Simulation summary

barium nickelate (P63mc, hexagonal)
functional: PBE
formation energy: -1.69 eV per atom

ScTaGa (P4/nmm, tetragonal)
functional: PBE
density: 8.36 g/cm³
energy above competing phases: 23 meV/atom
cohesive energy: 5.34 eV/atom
states at Fermi level: 0.47 per eV per atom

Pb2TeS (R-3m, rhombohedral)
functional: PBE
density: 7.68 g/cm³
energy above competing phases: 23 meV/atom
cohesive energy: 3.30 eV/atom

K2Mg3SiP4 (C222)
functional: r2SCAN
net magnetic moment: 0.00 μB per atom

NiCoSe4 (P21/c, monoclinic)
functional: r2SCAN
density: 6.80 g/cm³
states at Fermi level: 0.35 per eV per atom

Rh4Pt4B (I4/mmm)
functional: PBE
density: 15.66 g/cm³
energy above competing phases: 54 meV/atom
cohesive energy: 5.75 eV/atom
states at Fermi level: 1.91 per eV per atom

NdC4SeI (Pm, monoclinic), no spin
functional: r2SCAN+rVV10
density: 4.46 g/cm³

GeAsH (P213, cubic)
functional: a fit to the RPA's screening (on r2SCAN's bands)
inverse range of the screening: 1.20 Å⁻¹

K2Sr(O2)2 (I-42d, tetragonal)
functional: r2SCAN
net magnetic moment: 0.00 μB per atom

Cs2CuAsSe4 (Fddd, orthorhombic)
functional: HSE06
calculated band gap: 1.37 eV

Cs2SnGeCl6 (Fm-3m, cubic)
functional: HSE06
formation energy: -1.45 eV per atom

Li2PdGa (F-43m)
functional: r2SCAN
bulk modulus: 75 GPa

Cs2WSe4 (Pnma, orthorhombic)
functional: r2SCAN+rVV10
net magnetic moment: 0.00 μB per atom

Sc2InCl2F5 (P4/mmm, tetragonal)
functional: r2SCAN+rVV10
volume: 20.0 Å³ per atom

strontium hydroxyfluoride (Cm, monoclinic)
functional: DD-r2SCANH with spin-orbit coupling
calculated band gap: 9.47 eV

Li2NiW2O8 (P-1, triclinic)
functional: PBE
volume: 10.6 Å³ per atom
experiment: volume = 10.34 Å³/atom (diffraction)

KVCl3 (P63/mmc, hexagonal)
functional: r2SCAN+U
formation energy: -1.88 eV per atom
experiment: KVCl3 (phase not stated): formation enthalpy = -235.1 kcal/mol

Mn2TiGe (Fm-3m, cubic)
functional: r2SCAN
density: 6.83 g/cm³
cohesive energy: 4.03 eV/atom
states at Fermi level: 0.56 per eV per atom

Cs2NaTaS4 (Fddd, orthorhombic)
functional: HSE06
calculated least direct gap: 3.83 eV
calculated band gap with spin-orbit coupling: 3.83 eV
density: 3.36 g/cm³
energy above competing phases: 12 meV/atom

Be2MoI2Cl5 (Pc)
functional: r2SCAN+U
volume: 30.3 Å³ per atom

AuSbTe (C2/c, monoclinic)
functional: r2SCAN
net magnetic moment: 0.00 μB per atom

MgTaRh2 (Fm-3m, cubic)
functional: PBE
volume: 15.6 Å³ per atom

YPtSi (Pnma, orthorhombic)
functional: r2SCAN, from the Fermi surface
mean plasma frequency: 4.03 eV

Na2SnS3 (C2/m)
functional: PBEsol
formation energy: -0.89 eV per atom